Simulation summary

Mg2BN2Br [#15] by hybrid DFT (HSE06) -> formation energy from the elements -1.17 eV/atom
CdI2-type GeI2 [P-3m1], -0.75% biaxial strain in the (0001) plane by DFT (LDA) -> calculated band-gap energy 1.75 eV; vs expt.: unstrained GeI2 (P-3m1): band gap = 2.59 eV (optical measurement)
NiSi2 [Fm-3m], +2.25% biaxial strain in the (110) plane, other dimensions held by DFT (LDA) -> lowest optical phonon frequency at Γ (imaginary shown as negative) 281.9 1/cm
In3AuSb4 (indium gold antimonide) [#121] by hybrid DFT (HSE06) -> formation energy from the elements -0.05 eV/atom
Pb2CdSnSe4 (lead cadmium tin selenide) [#166] by DFT-PBEsol (remark: without LO-TO splitting) -> top zone-centre optical mode 157 1/cm
In3Al3P2Sb4 [#156], at 6 GPa by PET-OMAD-S (machine-learned potential) (remark: without LO-TO splitting) -> top zone-centre optical mode 450 1/cm
Ti2PdPtZn2In2 [#115] by PET-OMat-S (machine-learned potential) (remark: without LO-TO splitting) -> top zone-centre optical mode 223 1/cm
CdRhNiHg intermetallic [#216], on the lattice of CdRhNiIn by DFT (r2SCAN) -> magnetic moment per atom 0.00 μB/atom
Ag2GaAl2 intermetallic [#164], on the lattice of Pd2GaAl2 by hybrid DFT (HSE06) -> calculated band-gap energy 0.00 eV
B5AlP4As2 [#156] by DFT-PBEsol -> cell volume per atom 13.5 Å^3/atom
Ru3IrNi2 intermetallic [#156] by DFT-PBEsol -> density 13.41 g/cm3, average distance from each atom to its closest neighbor 2.534 angstrom, a-axis lattice constant 2.667 angstrom, unit cell dimension c 12.32 angstrom, ⟨d⟩ from the Ir site to its 12 NNs 2.635 angstrom
AlSiCN [#156], +2.4% biaxial strain in the (0001) plane by vdW-DF-cx -> cell volume per atom 11.1 Å^3/atom
GaAl2As3 (gallium aluminum arsenide) [#20] by PET-OMat-S (machine-learned potential) -> isotropic shear modulus μ (Hill approximation) 39.93 GPa, Young's modulus E in the Hill approximation 99.21 GPa, νH 0.242, Vickers hardness HV from an empirical formula 6.029 GPa, longitudinal sound velocity vl (polycrystalline) 5.364 km s⁻¹, transverse elastic wave velocity in the polycrystal 3.128 km s⁻¹
Ba2SrCaO4 (barium strontium calcium oxide) [#10] by r2SCAN+D3(BJ) -> εs 34.3
TaPd5 [Cmmm], +2.4% biaxial strain in the (010) plane by MACE-MPA-0 (machine-learned potential) -> cell volume per atom 15.8 Å^3/atom
rubidium hexachlorozirconate (Rb2ZrCl6) [#148], +2.4% biaxial strain in the (11-20) plane by PET-MAD-S 1.6+D3(BJ) (machine-learned potential) (remark: without LO-TO splitting) -> top zone-centre optical mode 328 1/cm
Au6Ag intermetallic [#123] by EAM (force field) -> lowest optical phonon frequency at Γ (imaginary shown as negative) 51.33 1/cm
hafnium monosulfide (HfS) [#109] by LAK -> cell volume per atom 17.5 Å^3/atom
GaAl2BP4 [#160], +2.4% biaxial strain in the (0001) plane, other dimensions held by DFT-PBEsol (remark: doubtful) -> mean electronic dielectric constant ε∞ 9.940, long-wavelength index of refraction (isotropic average) 3.153
In3N2P [#157] by DFT-PBEsol -> formation energy from the elements 0.05 eV/atom
CuTaAl6 intermetallic [#123] by DFT-PBEsol -> cell volume per atom 15.2 Å^3/atom
MgZrNi2 intermetallic [#38] by DFT-PBEsol -> bulk modulus B 110 GPa
Hf4RhIn intermetallic [#123] by DFT-PBEsol -> electronic density of states near the Fermi level (within about 0.2 eV) 0.691 states/eV per atom
InGaTe2 [P3m1], -2.4% biaxial strain in the (0001) plane by HSE06+D3(BJ) -> cell volume per atom 30.1 Å^3/atom
YMgAl intermetallic [#189] by DFT-PBEsol -> room-temperature resistivity 84.9 μΩ·cm
IrPtSn4 intermetallic [#123], -0.8% biaxial strain in the (001) plane by PET-OMat-S (machine-learned potential) -> lowest optical phonon frequency at Γ (imaginary shown as negative) 73.84 1/cm
WAgPtNi intermetallic [#119] by DFT (r2SCAN) -> bulk resistivity × MFP, basal plane 9.513 10⁻¹⁶ Ω m², bulk resistivity × MFP, c direction 27.10 10⁻¹⁶ Ω m²
CsScGeBr6 [#149] by DFT-PBEsol -> cell volume per atom 37.9 Å^3/atom
SrPtGe3 (strontium platinum germanide) [#42] by DFT (r2SCAN) -> cell volume per atom 20.6 Å^3/atom
ZrMoCN [P-6] by optB88-vdW (remark: doubtful: it includes the strain energy of another functional's geometry) -> formation energy from the elements -0.64 eV/atom
GaAl2InPAs3 [#6] by hybrid DFT (HSE06) -> average distance from Al to its 4 nearest neighbors 2.451 angstrom, average distance from In to its 4 nearest neighbors 2.593 angstrom
Zn2CdHgS3Se [Amm2], +0.75% biaxial strain in the (100) plane by ωB97X -> cell volume per atom 23.6 Å^3/atom